Simulation summary

As₄Sr₃ in #43, (010)-oriented surface, thickness t = 4.4 Å; PBE+D3(BJ); valence band maximum below the vacuum level 3.40 eV
stishovite (O₂Si) in #136, (100)-oriented surface, thickness t = 12.6 Å; LAK; valence band maximum below the vacuum level 9.07 eV; vs experiment: O2Si (amorphous): ionisation energy = 9.4 eV
B3 OZn, (110)-oriented surface, thickness t = 4.9 Å; DFT (LDA); valence band maximum below the vacuum level 6.33 eV; vs experiment: OZn (P63mc): ionisation energy = 7.47 eV (valence band maximum relative to vacuum)
wurtzite CdS in P63mc, (11-20) surface, 4.1 Å film; DFT-PBE; valence band maximum below the vacuum level 6.12 eV; vs experiment: CdS (P63mc): ionisation energy = 7.26 eV (photoemission)
BiSbSeTe₂ in #6, atomically thin sheet, 2 layers thick; DFT-HSE06 (remark: doubtful); valence band maximum below the vacuum level 5.01 eV
ordered AlAs₀.₅P₀.₅ in #26, (010)-oriented surface, thickness t = 6.8 Å; DFT-r2SCAN; valence band maximum below the vacuum level 5.59 eV
ordered PdTe₀.₅Se₁.₅ in #4, atomically thin sheet, 1-layer-thick film; rev-vdW-DF2 (remark: doubtful); valence band maximum below the vacuum level 5.37 eV
Hf4S4TeSe3, sheet; DFT-PBE (remark: doubtful); valence band maximum below the vacuum level 5.54 eV